Comparing methods with experiment: volume

Tl (Im-3m): lab: 29.25 Å³/atom (diffraction) | calculated: DFT-LDA 27.16 Å³/atom; r2SCAN meta-GGA 30 Å³/atom; DFT (PBEsol) 28.55 Å³/atom; SCAN 29.37 Å³/atom; revPBE 33.53 Å³/atom
C6H4LiNO3 (C2/c): lab: 10.43 Å³/atom (130 K, diffraction) | calculated: r2SCAN+rVV10 10.03 Å³/atom
C6N3S2F8 (P-1): lab: 13.54 Å³/atom (173 K, diffraction) | calculated: r2SCAN+rVV10 12.56 Å³/atom
C6H14Mn2N2O10P2 (P21/c): lab: 9.28 Å³/atom (293 K, diffraction) | calculated: r2SCAN+rVV10 9.03 Å³/atom
Tl2PbZrS4 (C2/c): lab: 25.31 Å³/atom (296 K, diffraction) | calculated: r2SCAN+rVV10 25.4 Å³/atom; r2SCAN meta-GGA 25.97 Å³/atom; DFT (PBE) 26.45 Å³/atom
C5H3ClCuN2O2 (Pbcm): lab: 11.73 Å³/atom (298 K, diffraction) | calculated: r2SCAN+rVV10 11.3 Å³/atom
Ba4Nd4Zn3PtO15 (P63mc): lab: 15.08 Å³/atom (diffraction) | calculated: r2SCAN+rVV10 14.85 Å³/atom; r2SCAN meta-GGA 15.05 Å³/atom
α-KHF2 (I4/mcm): lab: 13.68 Å³/atom (diffraction) | calculated: HSE06 hybrid DFT 13.81 Å³/atom; DFT-LDA 12.08 Å³/atom; DFT (PBE) 14.3 Å³/atom; PBE0 13.85 Å³/atom; r2SCAN meta-GGA 13.25 Å³/atom
NbCl5 (P21/c): lab: 26.72 Å³/atom (diffraction) | calculated: PBE+D3(BJ) 29.62 Å³/atom; r2SCAN+D3(BJ) 29.13 Å³/atom; r2SCAN+D3(BJ)-ATM 29.56 Å³/atom; r2SCAN+rVV10 26.14 Å³/atom; optB88-vdW 27.13 Å³/atom
TlFeBr4 (Pnna): lab: 33.91 Å³/atom (diffraction) | calculated: r2SCAN+U+rVV10 32.72 Å³/atom; r2SCAN+rVV10 32.43 Å³/atom
K4Ge(P2S6)2 (C2/c): lab: 25.91 Å³/atom (293 K, diffraction) | calculated: HSE06+D3 24.23 Å³/atom; HSE06 hybrid DFT 28.35 Å³/atom; vdW-DF3-opt2 24.89 Å³/atom; DFT (PBE) 28.79 Å³/atom; DFT (PBEsol) 25.63 Å³/atom
PBr7 (Pnma): lab: 34.08 Å³/atom (diffraction) | calculated: r2SCAN+rVV10 32.07 Å³/atom